Simulation summary

| crystal | space group | system | theory | remark | result | measured |
|---|---|---|---|---|---|---|
| HfZrNb2N4 | P3m1 | (11-20) surface, 7.6 Å film | r²SCAN+D3(BJ)-ATM | - | surface energy γ 2.81 J/m² | - |
| KVS2O8 | C2/m | neutral oxygen vacancy defect (Va_O) (site 1 of 3), relative to the pure elements, supercell of 36 atoms | HSE06 | doubtful: it includes the strain energy of another functional's geometry | defect formation enthalpy ΔH_f 3.11 eV | - |
| HfCo2NiSi5 | P3m1 | tin on the silicon site (Sn_Si) (site 5 of 5), 1 in every 20 substituted | r²SCAN+rVV10 | - | substitution energy E_sub 1.07 eV | - |
| Li3SbNi2O6 | C2/m | (0 1 0) facet, 4.5 Å thick film | LDA+U | doubtful: it includes the strain energy of another functional's geometry | surface energy γ 1.78 J/m² | - |
| chalcopyrite AgAlS2 | - | titanium on the aluminum site (Ti_Al), 1 in every 8 substituted | HSE06 | doubtful | computed largest energy gap near the Fermi level 2.194 eV | undoped AgAlS2 (I-42d): band gap 3.13 eV (single crystal, room-temperature gap) |
| TiCrCo2 | P4/mmm | neutral titanium vacancy defect (v_Ti), 32-atom host supercell | r2SCAN | doubtful | average outward relaxation of the first-neighbor shell around the defect 0.023 Å; largest displacement of a host atom 0.119 Å | - |
| AlSnS2 | I4/mcm | (1 0 0) facet, 7.8 Å thick film | PET-OMat-S (machine-learned potential) | - | surface energy γ 0.07 J/m² | - |
| Ta2W3S5Se5 | Cm | P substituting for Se (site 1 of 5), 1 in 15 | TM | - | DOS near E_F (about ±0.4 eV) 0.325 states/eV per atom | - |